Computed values

* hexagonal Ti2RuMoN4 [P-6m2], lattice fixed to that of Ti2NbMoN4: OFR2 theoretical band gap 0.0 eV
* orthorhombic Pt5Pd [Cmmm], +4.5% shear, axes [001] and [100]: r2SCAN mean distance to the nearest neighbour 2.718 Å, shortest distance from Pt to its first shell of neighbours 2.718 Å, longest distance from Pt to its first shell of neighbours 2.843 Å
* orthorhombic Nb3RuCN2 [Immm]: HSE06 volume 12 Å³/atom
* tetragonal La4IrZn3 [P4/mmm]: r2SCAN density 7.705 g/cm³, mean distance to the nearest neighbour 3.185 Å, lattice constant a 5.225 Å, lattice constant c 7.452 Å, mean distance from the La site to its 14 nearest neighbours 3.422 Å
* orthorhombic ordered Cd0.4Mg0.6S0.6Se0.4 [Imm2]: GW (G0W0@r2SCAN) (remark: doubtful: differences from other cells or methods may come from unequal k-meshes, smearings or other settings) theoretical band gap 3.2 eV
* hexagonal Sc2CuAl3 [P-6m2]: PBEsol density of states within about 0.2 eV of the Fermi level 0.585 states/eV per atom, shear modulus (Hill average) 64.49 GPa, Young's modulus (Hill average) 156.8 GPa, Drude plasma energy (mean over directions) 4.119 eV, Drude plasma energy (in the basal plane) 3.862 eV, resistivity times mean free path, ρλ (mean over directions) 13.29 10⁻¹⁶ Ω m²
* rhombohedral BeCd3ZnTe5 [R3m]: PBEsol formation energy -0.3 eV/atom
* rhombohedral CdLuAsS [R3m]: PET-MAD-S 1.6 (machine-learned potential) lowest optical phonon at the zone centre (negative if imaginary) 33.58 cm⁻¹
* InSnAs [F-43m]: MS2 volume 28 Å³/atom
* monoclinic KTlPdClBr3 [Pm]: PBEsol transverse speed of sound in a polycrystal 1.279 km/s, elastic Debye temperature 133.6 K
* rhombohedral SrAg2PbCl6 [R-3], at a pressure of 4.5 GPa: r2SCAN lattice constant a 6.650 Å, lattice constant c 19.63 Å, density 4.793 g/cm³, mean distance to the nearest neighbour 2.695 Å, shortest distance from Cl to its first shell of neighbours 2.666 Å, longest distance from Cl to its first shell of neighbours 2.815 Å
* tetragonal Ni2AuSi [P4/mmm]: WC density of states within about 0.2 eV of the Fermi level 0.740 states/eV per atom, mean Fermi velocity 3.150 10⁵ m/s
* Heusler FeCo2Ge, uniaxial [110] strain of +2.4%, laterally clamped: r2SCAN magnetic moment 1.5 μB/atom [experiment: unstrained FeCo2Ge (Fm-3m): saturation moment per atom = 1.39 μB (at 4.2 or 5 K)]
* cubic nickel (Ni) [Pm-3n]: r2SCAN+rVV10 volume 11 Å³/atom [experiment: Ni (Fm-3m): volume = 10.94 Å³/atom (293 K, diffraction)]
* triclinic Li2ReBr5Cl [P1]: r2SCAN+rVV10 (remark: not the ground state) magnetic moment 0.3 μB/atom
* Hg2ZnSTe2 [Cm]: r2SCAN formation energy -0.3 eV/atom
* CsScGeBr6 [P312]: HSE06 theoretical band gap 3.9 eV
* tetragonal YPt5Te [P4/mmm]: r2SCAN volume 18 Å³/atom
* monoclinic Na2LaBiTe3S [Pm]: HSE06 theoretical band gap 2.1 eV
* trigonal TiNb2Ir9 [P-3m1]: r2SCAN density 18.48 g/cm³, mean distance to the nearest neighbour 2.743 Å, lattice constant a 5.500 Å, lattice constant c 6.735 Å, mean distance from Ti to its 12 nearest neighbours 2.745 Å, mean distance from Nb to its 12 nearest neighbours 2.752 Å
* trigonal SrLaPt2Sb2 [P-3m1]: SevenNet-l3i5 (machine-learned potential) shear modulus (Hill average) 20.33 GPa, Young's modulus (Hill average) 55.77 GPa, elastic constant C11 137.3 GPa, elastic constant C12 101.0 GPa, elastic constant C13 47.19 GPa, elastic constant C33 68.63 GPa
* monoclinic molybdenum diphosphide (MoP2) [C2/m], (001) in-plane biaxial strain of +3%: r2SCAN+D3(BJ) density of states within about 0.2 eV of the Fermi level 0.291 states/eV per atom, energy relative to the unstrained cell 27.23 meV/atom, mean in-plane stress, positive in tension 9.419 GPa
* trigonal InGaNBi [P3m1]: r2SCAN+SOC volume 24 Å³/atom
* tetragonal SrGa2Bi [P4/mmm], lattice fixed to that of SrSn2Bi: PBEsol density of states within about 0.2 eV of the Fermi level 0.448 states/eV per atom
* rhombohedral Ba3Zn3AsP2H3 [R3]: r2SCAN volume 20 Å³/atom
* orthorhombic CaAg3Si2 [Cmmm], lattice fixed to that of CaAg3Ga2: PBEsol density of states within about 0.2 eV of the Fermi level 0.333 states/eV per atom, Drude plasma energy (mean over directions) 5.752 eV, resistivity times mean free path, ρλ (mean over directions) 13.36 10⁻¹⁶ Ω m²
* 1T-tin(IV) selenide [P-3m1], (0001) in-plane biaxial strain of -1.5%: HSE12s theoretical band gap 1.2 eV [experiment: unstrained SnSe2 (1T layered hexagonal (trigonal), P-3m1): band gap = 1.0 eV (optical absorption)]
* TaRuIrRh [Pmmm]: r2SCAN electron-phonon coupling constant λ 0.375, electrons' mean free path at 300 K 9.941 nm
* tetragonal Ni5SiAs [P4/mmm]: RPA@r2SCAN (remark: doubtful: it includes the strain energy of another functional's geometry) formation energy -0.3 eV/atom
* triclinic BaAu2SiO3Se [P1]: PBEsol+D3 theoretical band gap 0.9 eV
* trigonal ordered Mg0.5Hg0.25Zn0.25S [P3m1]: MACE-MPA-0 (machine-learned potential) lowest optical phonon at the zone centre (negative if imaginary) 32.22 cm⁻¹
* hexagonal ordered W0.25Mo0.75Se2 [P-6m2], uniaxial [11-20] strain of +1.5%, laterally clamped: r2SCAN+rVV10 energy relative to the unstrained cell 2.641 meV/atom, uniaxial stress, positive in tension 2.682 GPa